Simulation summary

With hybrid DFT (HSE06), we obtain for Cu2MnGeSe4 (space group Pmn21) a calculated minimum direct band gap of 1.32 eV. In the lab, Cu2MnGeSe4 (Pmn21) shows a band gap of 1.48 eV.

With hybrid DFT (HSE06), we obtain for triclinic Hg2Mo3I7Br (space group P-1, triclinic) a calculated minimum direct band gap of 2.51 eV.

With hybrid DFT (HSE06), we obtain for NaTlCaLu4O8 (space group P2/c) a calculated minimum direct band gap of 4.56 eV.

With hybrid DFT (HSE06), we obtain for Cs2MgTe2 (space group P42/mcm) a calculated minimum direct band gap of 2.99 eV and a calculated E_gap with SO coupling of 2.94 eV.

Calculations on orthorhombic Lu2Mg3O6 (space group Cmc21, orthorhombic) with hybrid DFT (HSE06) yield a calculated minimum direct band gap of 5.77 eV.

Calculations on Zn5In4As4Te5 (space group Imm2) with hybrid DFT (HSE06) yield a calculated minimum direct band gap of 1.19 eV.

Calculations on SrTiN2 (space group P4/nmm) with hybrid DFT (HSE06) yield a calculated minimum direct band gap of 1.96 eV. Measurements on it find a band gap of 1.63 eV (polycrystal, optical absorption edge).

With hybrid DFT (HSE06), we obtain for monoclinic Rb2Zn2ThSeS4 (space group C2/m, monoclinic) a calculated minimum direct band gap of 2.01 eV and a calculated E_gap with SO coupling of 2.00 eV.

Calculations on tetragonal ZnBeS2 (space group P41212, tetragonal) with hybrid DFT (HSE06) yield a calculated minimum direct band gap of 4.58 eV.

With hybrid DFT (HSE06), we obtain for orthorhombic Be2AlSbTe2 (space group Cmc21, orthorhombic) a calculated minimum direct band gap of 2.48 eV and a calculated E_gap with SO coupling of 1.90 eV.

With r²SCAN+rVV10, we obtain for hexagonal BaHgSe (space group P63/mmc, hexagonal) a calculated minimum direct band gap of 0.70 eV.

With hybrid DFT (HSE06), we obtain for trigonal B6AsP5 (space group P3m1, trigonal) a calculated minimum direct band gap of 3.39 eV and a calculated E_gap with SO coupling of 1.54 eV.

With r²SCANh, we obtain for monoclinic Ba2AuI3 (space group P21/m, monoclinic) a calculated minimum direct band gap of 2.30 eV, a calculated E_gap with SO coupling of 2.27 eV and a ρ_calc of 5.93 g/cc.

Calculations on triclinic Mn4H17P9O23 (space group P1, triclinic) with r²SCAN+U+rVV10 yield a calculated minimum direct band gap of 4.98 eV.

With HSE06+D3, we obtain for Mg5SeS4 (space group I4/mmm) a calculated minimum direct band gap of 3.78 eV, a calculated E_gap with SO coupling of 3.55 eV, a ρ_calc of 3.16 g/cc and an E_hull (compound itself excluded from the hull) of 12 meV atom⁻¹.

With r²SCAN+U, we obtain for triclinic LiVO3 (lithium metavanadate) (space group P-1, triclinic) a calculated minimum direct band gap of 3.42 eV. As measured, LiVO3 (C2/c) has a band gap of 3.1 eV (powder, 295 K, diffuse reflectance).

Calculations on rhombohedral CaZnPbAs2 (space group R3m, rhombohedral) with hybrid DFT (HSE06) yield a calculated minimum direct band gap of 0.96 eV.

With hybrid DFT (HSE06), we obtain for cubic Li6MgTe4 (space group Fd-3m, cubic) a calculated minimum direct band gap of 3.29 eV.

With hybrid DFT (HSE06), we obtain for orthorhombic Ba3AlO3NHF (space group Pnma, orthorhombic) a calculated minimum direct band gap of 4.73 eV.

With hybrid DFT (HSE06), we obtain for monoclinic ZnIn2S4 (zinc indium sulfide) (space group P21/m, monoclinic) a calculated minimum direct band gap of 2.49 eV. Experimentally, ZnIn2S4 (hexagonal, P63mc) has a band gap of 2.5 eV (powder, 300 K, UV-Vis diffuse reflectance).

Calculations on monoclinic CsGaSe2 (space group C2/c, monoclinic) with hybrid DFT (HSE06) yield a calculated minimum direct band gap of 3.53 eV and a calculated E_gap with SO coupling of 3.50 eV.

Calculations on copper molybdate-III with r²SCAN+U yield a calculated minimum direct band gap of 1.33 eV.

With hybrid DFT (HSE06), we obtain for rhombohedral CoGa(BO3)2 (space group R-3, rhombohedral) a calculated minimum direct band gap of 4.33 eV.

With hybrid DFT (HSE06), we obtain for hexagonal Sr5V3O12I (space group P63/m, hexagonal) a calculated minimum direct band gap of 3.71 eV and a calculated E_gap with SO coupling of 3.62 eV.